{"formula": "AuRbSe", "sg": "#63", "xc": "HSE06@PBE", "calculated min. direct gap [eV]": 2.789}
{"formula": "AlBNP", "sg": "#156", "case": "constrained to the AlBNAs lattice", "xc": "DFT-HSE06", "calculated min. direct gap [eV]": 1.916}
{"formula": "F2HP", "sg": "#19", "case": "1.5 GPa", "xc": "HSE06@PBE", "calculated min. direct gap [eV]": 3.896}
{"formula": "cadmium chloride", "sg": "#166", "experiment": "band gap = 6.4 eV (single crystal, near-normal-incidence reflectance)", "xc": "GW (G0W0@PBEsol)", "calculated min. direct gap [eV]": 5.455}
{"formula": "BiSbTe3", "case": "2D sheet", "xc": "HSEsol", "calculated min. direct gap [eV]": 1.345}
{"formula": "InN2Sc", "sg": "#123", "case": "[001] axis strained uniaxially by -1.5%", "xc": "WC", "calculated min. direct gap [eV]": 0.982}
{"formula": "CdS2SeZn2", "sg": "#156", "case": "biaxially strained by +1.2% in the (0001) plane", "xc": "HSE06@PBE", "calculated min. direct gap [eV]": 1.665}
{"formula": "CdMgO4Zn2", "sg": "#156", "case": "8 GPa", "xc": "HSE06@PBE", "calculated min. direct gap [eV]": 2.083}
{"formula": "Ge2STe", "sg": "#8", "xc": "revPBE", "calculated min. direct gap [eV]": 0.417}
{"formula": "iodine trifluoride", "sg": "#36", "case": "applied [001]–[010] shear of +1.5%", "xc": "rev-vdW-DF2", "calculated min. direct gap [eV]": 1.785}
{"formula": "AgCl6Cs2Y", "sg": "#225", "xc": "HSE03", "calculated min. direct gap [eV]": 5.428}
{"formula": "ZnAl2S4", "sg": "Fd-3m", "xc": "PBE0@PBE", "calculated min. direct gap [eV]": 4.157}
{"formula": "ScGa2B3N6", "sg": "Cm", "xc": "DFT-PBE", "calculated min. direct gap [eV]": 2.789}
{"formula": "selenium", "sg": "#148", "experiment": "Se (P3221): smallest direct gap = 1.95 eV (at an unstated temperature)", "xc": "DFT-r2SCAN", "calculated min. direct gap [eV]": 1.699}
{"formula": "titanium dioxide", "case": "2D sheet", "xc": "DFT-HSE06", "calculated min. direct gap [eV]": 4.636}
{"formula": "hexagonal delafossite copper scandium oxide", "experiment": "CuScO2 (3-layer polytype, R-3m): optical gap = 3.88 eV (powder, UV-vis absorption spectra)", "xc": "DFT (LDA)", "calculated min. direct gap [eV]": 2.301}
{"formula": "BGaNP", "sg": "#156", "xc": "HSE06@PBE", "calculated min. direct gap [eV]": 1.250}
{"formula": "chalcopyrite silver gallium telluride", "experiment": "band gap = 1.32 eV", "xc": "DFT-PBEsol", "calculated min. direct gap [eV]": 0.271}
{"formula": "AlAsInSb", "sg": "#160", "xc": "PBE0", "calculated min. direct gap [eV]": 1.050}
{"formula": "O6Si2Sn", "sg": "#5", "case": "(001) plane strained biaxially by -2.4%, remaining dimensions unchanged", "xc": "HSE06@PBE", "calculated min. direct gap [eV]": 5.322}
{"formula": "Hg2S3SeZn2", "sg": "#6", "xc": "DFT-PBE", "remark": "doubtful: the gap is so narrow that the bands may be crossed or inverted", "calculated min. direct gap [eV]": 0.032}
{"formula": "Pt3S2Se3Te", "case": "2D sheet, both in-plane lattice constants changed by -2%", "xc": "PBE0@PBE", "calculated min. direct gap [eV]": 2.631}
{"formula": "SnSi4C5", "sg": "R3m", "xc": "PW91", "calculated min. direct gap [eV]": 2.676}
{"formula": "F2Ge2O", "sg": "#12", "case": "biaxially strained by -1.5% in the (001) plane", "xc": "rev-vdW-DF2", "calculated min. direct gap [eV]": 3.383}
{"formula": "MgCdS2", "sg": "R3m", "case": "+1% biaxial strain in the (0001) plane", "xc": "HSE06@PBE", "calculated min. direct gap [eV]": 2.876}
{"formula": "Ge2N4Si", "sg": "#122", "case": "biaxially strained by -0.5% in the (001) plane", "xc": "r2SCAN+D3(BJ)", "calculated min. direct gap [eV]": 3.347}
{"formula": "As2Ga3P", "sg": "#44", "xc": "DFT-PBEsol", "calculated min. direct gap [eV]": 1.038}
{"formula": "AsGaIn4P4", "sg": "#8", "xc": "RPBE", "calculated min. direct gap [eV]": 0.609}
{"formula": "double perovskite BiCs2F6Na", "xc": "DFT-HSE06", "calculated min. direct gap [eV]": 6.695}
{"formula": "GaO6Y3", "sg": "#146", "experiment": "GaO6Y3 (Cmc21): band gap = 5.49 eV (powder, UV-visible absorption)", "xc": "HSE06@PBE", "calculated min. direct gap [eV]": 6.072}
{"formula": "MoS8W3", "sg": "#187", "case": "biaxially strained by +4.5% in the (0001) plane", "experiment": "Mo0.25W0.75S2 (alloy, P63/mmc): band gap = 2.27 eV (1 layer, 300 K, scanning tunnelling spectroscopy)", "xc": "PBE+D3(BJ)", "remark": "doubtful: the gap is so narrow that the bands may be crossed or inverted", "calculated min. direct gap [eV]": 1.058}
{"formula": "GaIn2O6Y", "sg": "#187", "xc": "GW (G0W0@PBE)", "calculated min. direct gap [eV]": 2.509}